Computed values

Crystal, Symmetry, System, Functional, Remark, Formation energy [eV/atom], expt.
Hf2CSi, Imm2, -, r2SCAN, -, -0.3, -
B2 cobalt aluminide, -, -, PBEsol, doubtful: it includes the strain energy of another functional's geometry, -0.6, "formation enthalpy = -108 kJ/mol (give or take 0.03, by calorimetry, though another measurement gave -0.694 eV)"
Ga4AsP3, P-43m, -, PBE+D3(BJ), -, -0.4, -
ZrTiTe4, -, 2D form, LDA, doubtful: it includes the strain energy of another functional's geometry, -0.7, -
Ga4AlP4As, Cm, -, MS2, doubtful: it includes the strain energy of another functional's geometry, -0.5, -
GaAl4P4As, R3m, -, r2SCAN, -, -0.7, -
BiVC2, P63mc, -, LDA, doubtful: it includes the strain energy of another functional's geometry, 1.1, -
LaYO3 (lanthanum yttrium oxide), C2/m, -, optB88-vdW, -, -3.8, -
TaNbVN3, P3m1, -, r2SCAN, doubtful: it includes the strain energy of another functional's geometry, -1.3, -
HfZrGeSiO8, I-4, -, SevenNet-l3i5 (machine-learned potential), -, -2.8, -
CoNiCu, P3m1, -, MACE-MPA-0 (machine-learned potential), -, 0.1, -
InGaAl4As6, C222, -, r2SCAN, doubtful: it includes the strain energy of another functional's geometry, -0.6, -
Ce2O2Te (cerium oxytelluride), I4/mmm, -, PBE, -, -2.8, -
Mg6As3P, R-3m, -, PBEsol, -, -0.4, -
InGaAl2O6, Cm, -, PBEsol, doubtful: it includes the strain energy of another functional's geometry, -2.4, -
L12 TaIr3, Pm-3m, -, MACE-MPA-0 (machine-learned potential), -, -0.7, -